According to HSE06, the NaPoSe₂ (101) surface (space group I4₁/amd, #141) (thickness t = 5.3 Å) has a theoretical band gap of 0.00 eV.

At the HSE06 level, vacancy-ordered double perovskite Rb₂SnCl₆ (space group Fm-3m, #225) shows a theoretical band gap of 4.11 eV. When it is measured, the optical gap is 4.42 eV (powder, diffuse reflectance).

According to LDA, the (110) surface of ZrNi2Sn (space group Fm-3m) (8.8 Å film) has a theoretical band gap of 0.00 eV. Experiment gives bulk ZrNi2Sn (Heusler, Fm-3m) a band gap of 0 eV (a metal, no gap).

According to r2SCAN+SOC, the (100) surface of ZrTaSi (space group P4/nmm) (7.6 Å film) has a theoretical band gap of 0.00 eV.

According to BEEF-vdW, the (110) surface of CeSi2 (space group I41/amd) (10.0 Å film) has a theoretical band gap of 0.00 eV. When bulk CeSi2 (I41/amd) is measured, the band gap is 0 eV (a metal, no gap).

According to HSE06, the Ca₃Ga₄Al₂ (010) surface (space group C2/m, #12) (thickness t = 4.4 Å) has a theoretical band gap of 0.00 eV.

According to r2SCAN, HfTe₄ (space group P4/mcc, #124) has a theoretical band gap of 0.00 eV.

At the optB86b-vdW level, the ZnSnBi₂ (110) surface (space group I-42d, #122) (thickness t = 9.1 Å) shows a theoretical band gap of 0.00 eV.

According to HSE06@PBE, pyrite-type ZnSe₂ (space group Pa-3, #205) has a theoretical band gap of 1.61 eV.

According to HSE06, the Ca₂Pd₆Sn (0001) surface (space group P-3m1, #164) (thickness t = 6.0 Å) has a theoretical band gap of 0.00 eV.

According to SG4, SrCo4Ge6 (space group I-42m) has a theoretical band gap of 0.00 eV.

According to HSE06, the Pd₂In (110) surface (space group C2/m, #12) (thickness t = 3.7 Å) has a theoretical band gap of 0.00 eV.

At the PBEsol level, BeZn₃TeS₃ (space group R3m, #160) shows a theoretical band gap of 1.46 eV.

According to HSE06, Ta₃Pd (space group Cmmm, #65) has a theoretical band gap of 0.00 eV.

According to HSE12s+SOC, the IrBiSe (001) surface (space group P2₁3, #198) (thickness t = 6.3 Å) has a theoretical band gap of 0.58 eV.

At the HSE06 level, BaCaPt3Cu (space group R3m) shows a theoretical band gap of 0.00 eV.

According to rVV10, TiBr₂I (space group Ama2, #40) has a theoretical band gap of 0.00 eV.

At the DD-r2SCANH level, BaSrPbV2O8 (space group R3m) shows a theoretical band gap of 5.92 eV.

According to HSE06, Hf₅TaC₆ (space group C2/m, #12) has a theoretical band gap of 0.00 eV.

According to HISS, a thin film exposing the (001) face of ZrIn₂ (roughly 14 angstroms thick) has a theoretical band gap of 0.00 eV.

According to PBEsol, TeSe₃O₈ (space group C2, #5) has a theoretical band gap of 2.71 eV.

At the HSE06 level, a (010) film of Zr2O (about 8 Å thick, with Hf for the outermost Zr) shows a theoretical band gap of 0.00 eV.

At the r2SCAN level, Zn₃CdSSeTe₂ (space group Amm2, #38) shows a theoretical band gap of 1.28 eV.

At the HSE06 level, a thin film exposing the (101) face of PtTe (thickness ≈ 14 Å, Se substituted for the outermost Te) shows a theoretical band gap of 0.73 eV.

According to HSE06, VWGeSi₃ (space group P4mm, #99) has a theoretical band gap of 0.00 eV.

At the rev-vdW-DF2 level, HfZrS₄ (space group C2/c, #15) shows a theoretical band gap of 0.80 eV.

At the sX-LDA level, RbLiBr₂ (space group Immm, #71) shows a theoretical band gap of 4.89 eV.

At the HISS level, the TiTaNiAu (110) surface (space group P4mm, #99) (thickness t = 4.5 Å) shows a theoretical band gap of 0.00 eV.

At the r2SCAN level, the SrMgAu₂Zn₂ (11-20) surface (space group P-3m1, #164) (thickness t = 6.7 Å) shows a theoretical band gap of 0.00 eV.

At the rev-vdW-DF2 level, TaTi₂Mo₅ (space group P4₂/mmc, #131) shows a theoretical band gap of 0.00 eV.

According to HSE06, the KRhSe₂ (11-20) surface (space group R-3m, #166) (thickness t = 7.7 Å) has a theoretical band gap of 1.12 eV.

According to HSE06, CdZn₂SeTe₂ (space group I-4m2, #119) has a theoretical band gap of 1.69 eV.